rev-vdW-DF2 gives AlInSe3 [R3m] (remark: doubtful: two programs disagree under rev-vdW-DF2) a calculated Eg of 1.09 eV. HSE06+D3 predicts that C1 Te2 [No. 136] (remark: doubtful) has an electron band mass of 0.74 mₑ. DFT (PBEsol) predicts that Mn3Co2Pt3Ni4 [P2/m] (+3.38% shear strain between [100] and [010]) has a magnetic moment of 1.27 μB per atom. HSE06 hybrid DFT predicts that Cd3Zn2Te5 [Cm] (-0.8% biaxial strain in the (100) plane) (remark: doubtful: the k-mesh, or the interpolation on it, may be too coarse) has a calculated Eg of 1.72 eV. In experiments on Zn0.40Cd0.60Te (alloy, F-43m), the band gap is 1.84 eV (film, 4.5 K, exciton photoluminescence plus binding energy). DFT (PBEsol) predicts that CuAu-type InGaP2 (+1.2% (001) biaxial strain) has a unit-cell parameter a of 4.037 Å, a lattice parameter c of 5.619 Å, a density of 4.470 g cm⁻³, an average distance from each atom to its closest neighbor of 2.427 Å, a shortest Ga–X distance (X in the first shell) of 2.393 Å and a longest center-to-vertex distance in the Ga coordination polyhedron of 2.393 Å. r2SCAN meta-GGA gives In1 Ir4 Tl1 U4 [No. 83] (+0.75% (001) biaxial strain) (remark: doubtful) a cell volume per atom of 21.4 Å³ per atom. SCAN+rVV10 predicts that Co4 Fe1 Ta1 [No. 216] (remark: doubtful: it includes the strain energy of another functional's geometry) has a formation enthalpy of -0.09 eV/atom. MS-B86bl predicts that K1 Rb1 S1 Zn1 [No. 216] (remark: doubtful) has an electron band mass of 0.56 mₑ. r2SCAN meta-GGA predicts that Bi1 La1 O2 [No. 166] has a density of 7.475 g cm⁻³, an average distance from each atom to its closest neighbor of 2.380 Å, a unit-cell parameter a of 3.756 Å, a lattice parameter c of 20.72 Å and a mean La-site bond distance (CN = 6) of 2.427 Å. SevenNet-0 (machine-learned potential) predicts that Al5 As3 Se3 [No. 25] (pressure: 1 GPa) has a cell volume per atom of 24.1 Å³ per atom. PET-OMat-S (machine-learned potential) predicts that K3 Nb1 Se2 Te2 [No. 42] (remark: without LO-TO splitting) has an ω_max(Γ) of 310 cm⁻¹. WC gives Be1 Hg1 Mg2 Te4 [No. 156] a hole effective mass mh* harmonically averaged over directions of 0.228 mₑ. HSE06 hybrid DFT predicts that Co1 La6 Sn2 [No. 189] ((0001) in-plane biaxial strain of +1.5%, no out-of-plane cell relaxation) has a calculated Eg of 0.00 eV. WC gives HfTe2 [P-3m1] a calculated Eg of 0.00 eV. r2SCAN meta-GGA predicts that C2 Ge1 Pb5 [No. 6] (remark: doubtful: it includes the strain energy of another functional's geometry) has a formation enthalpy of 0.54 eV/atom. r2SCAN meta-GGA predicts that Ru5CoNi2 [I4/mmm] (at 8 GPa) has a D(E) averaged from about 0.2 eV below to about 0.2 eV above EF of 1.015 states/eV per atom, a spin polarisation near the Fermi level of 4.47 % and a largest local spin magnetic moment μ_spin of 1.651 μ_B. r2SCAN meta-GGA predicts that La2 O5 Si1 [No. 15] (+1.5% (001) biaxial strain) has a longest center-to-vertex distance in the Si coordination polyhedron of 1.654 Å and a strain along the (001) plane normal of -1.155 %. CAM-B3LYP gives Al1 F10 Ga1 Na4 [No. 12] ([100]–[010] shear strain: +3.6%) an E_onset (α = 10 μm⁻¹) of 12.26 eV, a reflectance (589 nm) of 1.384 %, an optical constant n at 589 nm of 1.267, an optical extinction coefficient at a wavelength of 589 nm of 0.000, an optical constant n at 193 nm of 1.292 and an optical extinction coefficient at a wavelength of 193 nm of 0.000. HSE06 hybrid DFT predicts that Al2 Co1 Fe1 Ir2 Zr2 [No. 115] (+1.5% strain applied along the [001] axis) has a calculated Eg of 0.00 eV. DFT (PBEsol) gives Li1 Mg1 Na1 Se4 Zr1 [No. 10] an electron band mass of 0.38 mₑ. r2SCAN meta-GGA predicts that ZrB12 [Fm-3m] (+2% biaxial strain in the (001) plane, other dimensions held) has a D(E) averaged from about 0.4 eV below to about 0.4 eV above EF of 0.099 states/eV per atom, an elastic strain energy of 11.14 meV atom⁻¹ and a direction-averaged in-plane stress σip (positive for tension) of 11.03 GPa. HSE06 hybrid DFT gives Ca4 Hf3 O10 [No. 139] a calculated Eg^dir of 5.564 eV. PET-MAD-S 1.6+D3(BJ) (machine-learned potential) predicts that Cd1 Hg1 Mg1 Te3 [No. 20] has a G_VRH of 11.94 GPa, a Hill-averaged Young's modulus of 32.59 GPa, a Poisson's ratio from the Hill-averaged bulk and shear moduli of 0.365, a longitudinal sound speed in the polycrystalline material of 3.101 km s⁻¹, an aggregate shear-wave velocity VS of 1.430 km s⁻¹ and a Debye temperature ΘD from the average sound velocity of 147.8 K. r2SCAN meta-GGA predicts that Ge1 Nb3 O6 [No. 182] ((0001) in-plane biaxial strain of +1.6%, no out-of-plane cell relaxation) has an average distance from each atom to its closest neighbor of 2.137 Å, a shortest O–X distance (X in the first shell) of 2.107 Å and a longest center-to-vertex distance in the O coordination polyhedron of 2.469 Å.